Simulation summary

rhombohedral Ga3 N1 O3 (R-3m) was studied in HSE06, where its calculated minimum direct band gap equals 3.42 eV and its calculated band gap including spin-orbit coupling equals 3.42 eV. The (110) facet of B3 beryllium selenide was studied in r²SCAN+rVV10, where its ionization potential (IP) equals 6.2 eV. BaCu2GeS4 (P3121) was studied in HSE06, where its formation energy per atom equals -1.0 eV/atom. orthorhombic Ce1 Rh1 Zn2 (Cmcm) was studied in r2SCAN, where its shear modulus equals 37 GPa and its modulus of elasticity equals 98 GPa. triclinic Al1 Gd7 Ni8 O16 (P-1) was studied in HSE06 (remark: the magnetic order is undecided), where its maximum on-site magnetic moment equals 6.87 Bohr magnetons, its saturation magnetization equals 0.98 T and its E(lowest non-FM order) − E(FM) equals -5 meV per magnetic atom. Hf2Cr2C3 (C2/m) was studied in PBEsol, where its net magnetization equals 0.0 μB per atom. Within r2SCAN, Ba16FeGe15Si16 (R3) is found to have a maximum on-site magnetic moment of 2.84 Bohr magnetons, a saturation magnetization of 0.00 T and an E(lowest non-FM order) − E(FM) of -9 meV per magnetic atom. orthorhombic K2 Mg3 P4 Sn1 (C222) was studied in HSE06, where its net magnetization equals 0.0 μB per atom. Within r2SCAN, orthorhombic Ir2 Ru1 (Immm) is found to have a formation energy per atom of 0.0 eV/atom. The (301) surface of Co4Ni5 (I4/mmm) was studied in RPBE (remark: on (301), next to Co), where its RPBE activation energy for H2O dissociation from the gas phase equals 0.92 eV, its dissociation barrier of adsorbed H2O (RPBE) equals 1.05 eV and its RPBE energy of the H2O dissociation transition state relative to the gas-phase molecule and clean surface equals 0.925 eV. Within r2SCAN, the (010) surface of KRhCd3 (Imma) is found to have a WF of 2.9 eV. Within r2SCAN, cubic ordered Ba0.125Sr0.875TiO3 (Pm-3m) is found to have a net magnetization of 0.0 μB per atom. tetragonal Ce1 N6 Nb2 Sr2 (I4/mmm) was studied in r2SCAN, where its bulk modulus K equals 149 GPa. The (10-14) facet of rhombohedral ordered Ta0.5Nb0.5C (R-3m) was studied in PBEsol, where its γ_surf equals 1.8 J/m2. orthorhombic Al5 Pd3 Y2 (Ibam) was studied in r2SCAN, where its crystallographic density D_x equals 5.70 g/cc, its energy above the lowest-energy combination of other phases equals 42 meV atom⁻¹, its atomisation energy per atom equals 4.68 eV/atom and its DOS at E_F equals 0.39 per eV per atom. The (11-21) facet of hexagonal Ba1 Ge3 O9 Sn1 (P-6c2) was studied in r2SCAN (remark: perhaps lowered by a distortion), where its γ_surf equals 1.3 J/m2. The (210) surface of Gd2TiO5 (Pnma) was studied in r2SCAN, where its γ_surf equals 0.9 J/m2. triclinic Ag1 Ce4 F24 Na4 Rb7 (P1) was studied in r²SCAN+U, where its average volume per atom equals 18 Å^3/atom. Within HSE06, CsTeSe3 (P21/c) is found to have a calculated E_gap of 1.4 eV. cubic Ga1 Si64 (P-43m) was studied in r2SCAN, where its shear modulus equals 55 GPa and its modulus of elasticity equals 139 GPa. CaPtO3 (Cmcm) was studied in a hybrid's calculation of manganese's light (HSE06 ΔSCF on r²SCAN+U's structure, scaled to measurement), where its Mn²⁺ emission energy equals 2.174 eV. Within r²SCAN+rVV10, Er4Sb3Se (I4/mmm) is found to have an average volume per atom of 27 Å^3/atom. The (001) facet of tetragonal Co1 Mg1 O2 (P4/mmm) was studied in r²SCAN+U+rVV10, where its γ_surf equals 1.2 J/m2. Within r2SCAN, the (101) surface of HfNb2Mo (Immm) is found to have a γ_surf of 2.4 J/m2. Within r2SCAN, orthorhombic Ir1 Ti1 Zr1 (Pnma) is found to have a shear modulus of 50 GPa and a modulus of elasticity of 136 GPa. Within HSE06, T2-MgAl2C2 is found to have a calculated minimum direct band gap of 3.84 eV, a crystallographic density D_x of 3.00 g/cc and an energy above the lowest-energy combination of other phases of -13 meV atom⁻¹. Within r2SCAN, beta-gallium sesquiselenide (Cc) is found to have a r2SCAN high-frequency relative permittivity of 6.94. In the lab, Ga2Se3 (phase not stated) shows an electronic permittivity of 8.9. hexagonal Fe3 Zr1 (P6_3/mmc) was studied in r²SCAN+rVV10, where its net magnetization equals 1.5 μB per atom. The (100) facet of Li8Ag5 γ-brass was studied in r2SCAN, where its WF equals 3.1 eV. Within r2SCAN, the (11-22) facet of hexagonal Pr1 Pt5 (P6/mmm) is found to have a WF of 4.6 eV. rhombohedral F48 In8 Nb1 Sc7 (R-3) was studied in r2SCAN, where its average volume per atom equals 15 Å^3/atom. Within the study of a defect (r²SCAN, against HSE06's band edges), a Zn interstitial defect (Zn(i)) in α-strontium monoaluminate is found to have a defect formation energy E_f (E_F at midgap, most favorable chemical potentials) of 0.90 eV and a formation energy of the interstitial with the Fermi level at midgap, referenced to the pure element of 0.90 eV.